Within PET-OMat-S (machine-learned potential), Au substituting for Pt in Ca2RhPt3 (R-3m) (1 in 12) is found to have a ΔE_sub of 0.58 eV.
Within PBEsol+DMFT, ZrCoCu₂ (Fmmm, #69) is found to have a maximum long-time d-shell magnetic moment in the paramagnetic phase of 0.057 Bohr magnetons, a largest unscreened (instantaneous) d-shell local moment of 1.380 Bohr magnetons and an effective mass enhancement of 1.099.
A calcium-for-gallium substitution (site 2 of 2) in beta-Ga₂Se₃ (Cc, #9) (1-in-20 replacement) was studied in DFT-HSE06, where its ΔE_sub equals -0.95 eV.
A (001)-oriented slab of Ir₂Ni (around 12 Å thick, {110} surface in the parent cubic setting, substitutional Pd on the outermost Ir sites) was studied in mBEEF, where its calculated E_g equals 0.00 eV.
Within r2SCAN+rVV10, Co₂ZnSi (Fm3̄m, #225) (remark: doubtful: it includes the strain energy of another functional's geometry) is found to have a ΔE_f of -0.26 eV/atom.
Within DFT-r2SCAN, Pb substituting for Al in RuFeAl2 (Fm-3m) (1 in 16) is found to have a cell parameter a of 5.945 Å, a mean dopant-site bond length (CN = 8) of 2.635 Å and a lattice volume change on a per-atom basis of 3.809 %.
NaCu2H2Se2O10 (C2/m) was studied in DFT-r2SCAN, where its cell parameter a equals 9.380 Å, its b-axis lattice constant equals 6.237 Å and its unit-cell parameter c equals 7.756 Å.
A (10-10) film of YPt2Ga (about 11 Å thick (on the ordered crystal's own axes), with Ni for the outermost Pt) was studied in WC, where its workfunction equals 2.99 eV.
Sc₂RuSn(110) (P4/mmm, #123) (9.1 Å thin film) was studied in DFT-HSE06 (remark: doubtful), where its density of states within about 0.2 eV of the Fermi energy equals 0.558 states/eV per atom.
Within DFT-PBEsol, a cobalt-for-zinc substitution in Hf₄ZnGaN₂ (P6̄m2, #187) (1-in-4 replacement) (remark: doubtful) is found to have a ΔE_sub of 0.90 eV.
A neutral hydrogen vacancy defect (site 4 of 4) in a sheet of CuC₃NH₄I (40-atom supercell) was studied in HISS, where its CBM depth below vacuum equals 3.83 eV.
Within DFT-HSE06, enargite (Cu₃AsS₄) is found to have a calculated largest spacing between adjacent energy levels near the Fermi level of 1.033 eV and a calculated HOMO-LUMO energy gap ΔE_HL of 0.976 eV. Measurements on it find a band gap of 1.24 eV.
A two-dimensional crystal of TaTi₂Sn₂Se₁₀ (C2/m, #12) (2-layer) was studied in DFT (LDA), where its workfunction equals 5.77 eV.
A neutral Sn vacancy (site 3 of 4) in VSn4S5Se5 (P3m1) (45-atom cell) was studied in DFT (LDA), where its density of states within about 0.4 eV of the Fermi energy equals 0.517 states/eV per atom, its spin polarization near the Fermi level equals 31.51 % and its total spin moment per cell equals 3.258 Bohr magnetons.
Within DFT-HSE06, a zirconium-for-bismuth substitution (6-fold site) in BiO₂ (C2/c, #15) (1-in-12 replacement) (remark: doubtful: it includes the strain energy of another functional's geometry) is found to have a ΔE_sub of -6.05 eV.
Within N12, a zirconium-for-cadmium substitution in chalcopyrite CdGeP₂ (1-in-16 replacement) is found to have a total spin moment per cell of 1.987 Bohr magnetons and a largest atomic spin magnetic moment of 0.682 Bohr magnetons.
The (100) surface of Sn2SbSe4 (Fdd2) (3.5 Å film) was studied in r2SCAN+rVV10 (remark: doubtful), where its workfunction equals 5.29 eV.
IrCo(101̄0) (P3̄m1, #164) (4.6 Å thin film) was studied in HISS (remark: doubtful: it includes the strain energy of another functional's geometry), where its γ_surf equals 2.37 J/m^2.
ordered CdS₀.₂Te₀.₈ (R3m, #160) was studied in DFT-PBEsol, where its ΔE_f equals -0.40 eV/atom.
In substituting for Sc (site 1 of 2) in Y3ScO6 (R-3) (1 in 4) was studied in DFT-HSE06, where its ΔE_sub equals 5.52 eV.
Sr₂MgS₃(101̄0) (P3̄m1, #164) (10.5 Å thin film) was studied in TASK, where its IP equals 4.43 eV.
Within mBEEF, the (010) surface of Ga3NP2 (Imm2) (21.9 Å film) is found to have a CBM depth below vacuum of 5.04 eV.
Within DFT-r2SCAN, CuSn₂Sb₃ (Cc, #9) is found to have a cell parameter a of 7.759 Å, a b-axis lattice constant of 13.42 Å and a unit-cell parameter c of 7.761 Å.
Ge substituting for Sn (site 1 of 4) in Mg3Sn5O8 (P4mm) (1 in 10) was studied in r2SCAN+rVV10, where its cell parameter a equals 5.439 Å, its unit-cell parameter c equals 8.895 Å, its mean dopant-site bond length (CN = 4) equals 2.089 Å and its lattice volume change on a per-atom basis equals -0.728 %.